DFT results

When Bi1 Cd1 P1 Sr2 (P2_1/m) is calculated with MACE-MPA-0 (machine-learned potential), the mean atomic volume is 34 A^3/atom.

When Zr2VS4Se2 (Cm) is calculated with rev-vdW-DF2, the mean atomic volume is 21 A^3/atom.

We ran MACE-MPA-0 (machine-learned potential) on Hg1 Na2 S1 Se3 Si1 (Cm) and found that its mean atomic volume is 26 A^3/atom.

We ran DFT (r2SCAN) on C1 Mn6 N2 (P-31m) (at 15 gigapascals) (remark: doubtful) and found that its mean atomic volume is 9 A^3/atom.

We ran hybrid DFT (HSE06) on Mg2Ti2Ir2InAl (P-4m2) and found that its mean atomic volume is 16 A^3/atom.

When dipotassium monoxide (P4_2/mnm) is calculated with DFT (LDA), the mean atomic volume is 23 A^3/atom. In experiments on K2O (Fm-3m), the volume is 22.22 Å³/atom (diffraction).

When Pt3Pd2Cu (P-3m1) is calculated with revTPSS, the mean atomic volume is 14 A^3/atom.

We ran DFT-PBEsol on ZrNi2In5 (I4/mmm) (+1% biaxial strain in the (001) plane) and found that its mean atomic volume is 18 A^3/atom.

We ran r2SCAN+rVV10 on MoCr4Zn (F-43m) and found that its mean atomic volume is 12 A^3/atom.

We ran DFT-PBEsol on Bi1 La1 Sb1 Y1 (R3m) (+2% [11-20] uniaxial strain) and found that its mean atomic volume is 32 A^3/atom.

We ran TM on trimagnesium dinitride (P-3m1) (under biaxial strain of +3% in the (11-20) plane) and found that its mean atomic volume is 12 A^3/atom.

We ran PET-OMat-S (machine-learned potential) on Cl6 Lu1 Na3 (R3) and found that its mean atomic volume is 27 A^3/atom.

When Ni1 Ti3 (I4/mmm) is calculated with PET-OMat-S (machine-learned potential), the mean atomic volume is 15 A^3/atom.

We ran DFT-PBEsol on YTaNi2Sn2 (R3m) and found that its mean atomic volume is 19 A^3/atom.

When Al3 As4 B1 (Cm) is calculated with SevenNet-l3i5+D3(BJ) (machine-learned potential), the mean atomic volume is 20 A^3/atom.

When Ge1 S4 Sc5 (I4/m) is calculated with revTPSS, the mean atomic volume is 18 A^3/atom.

We ran PET-MAD-S 1.6 (machine-learned potential) on N2 V2 W1 Zr1 (Pmma) and found that its mean atomic volume is 12 A^3/atom.

We ran DFT (r2SCAN) on Ba1 La1 O6 Ti2 (P4/mmm) and found that its mean atomic volume is 12 A^3/atom.

We ran rSCAN on hcp Cd (P63/mmc) (at 3 GPa) (remark: doubtful: the k-mesh, or the interpolation on it, may be too coarse) and found that its mean atomic volume is 20 A^3/atom. When Cd (P63/mmc) at ambient pressure is measured, the volume is 21.59 Å³/atom (diffraction).

When Ga2 Ir1 O6 (Pnnm) (+1% [100] uniaxial strain) is calculated with DFT-PBEsol, the mean atomic volume is 11 A^3/atom.

When C2 Cr1 Hf1 N2 Ti2 (Cm) (Cm atomic arrangement with 42% mixed pairs) is calculated with PET-OMat-S (machine-learned potential), the mean atomic volume is 10 A^3/atom.

When post-perovskite MgGeO3 (Cmcm) (-2% biaxial strain in the (100) plane) is calculated with rigid-ion Morse (force field), the mean atomic volume is 9 A^3/atom. Measurements on unstrained MgGeO3 (C2/c) find a volume of 10.88 Å³/atom (293 K, diffraction).

We ran PET-OMat-S (machine-learned potential) on Co8 Mo1 Nb2 Ta1 (P3m1) (at 10 gigapascals) and found that its mean atomic volume is 12 A^3/atom.

When Ba3 O5 Sn1 (P-43m) is calculated with DFT (r2SCAN), the mean atomic volume is 21 A^3/atom.